Computed values

r²SCAN run on Be5Ir (space group #216) finished: cell volume per atom = 8.7 A^3/atom
r²SCAN run on GaGe2O5 (space group #5) finished: cell volume per atom = 16.9 A^3/atom
r2SCAN+U run on NiOHF (space group #31) finished: cell volume per atom = 8.6 A^3/atom
r²SCAN run on LiBH2S (space group #67) finished: cell volume per atom = 18.5 A^3/atom
GGA-PBE run on As2O3 (space group P21/c) finished: cell volume per atom = 19.0 A^3/atom [lab value: volume 16.25 Å³/atom (100 K, diffraction)]
r²SCAN run on Os3Sc2Si (space group #194) finished: cell volume per atom = 16.0 A^3/atom
r²SCAN run on GdLiO2 (space group #14) finished: cell volume per atom = 11.5 A^3/atom
r²SCAN run on NiNa3O4 (space group #31) finished: cell volume per atom = 14.9 A^3/atom
r²SCAN run on ZrEuS3 (space group #62) finished: cell volume per atom = 22.9 A^3/atom [lab value: volume 22.28 Å³/atom (296 K, diffraction)]
r²SCAN run on GaCoMnV (space group #216) finished: cell volume per atom = 12.3 A^3/atom
r²SCAN run on lithium aluminium oxide (space group #129) finished: cell volume per atom = 8.2 A^3/atom [lab value: LiAlO2 (P41212): volume 10.43 Å³/atom (345 K, diffraction)]
r²SCAN run on OsMn2 (space group #63) finished: cell volume per atom = 13.4 A^3/atom
r²SCAN run on Hf4GaC3 (space group P3m1) finished: cell volume per atom = 14.4 A^3/atom
r²SCAN run on SnGaLiF6 (space group #7) finished: cell volume per atom = 13.5 A^3/atom
r2SCAN+U run on Fe5O12P2 (space group #2) finished: cell volume per atom = 10.9 A^3/atom
r²SCAN run on PtIr4NiSc2B2 (space group #127), no spin finished: cell volume per atom = 13.3 A^3/atom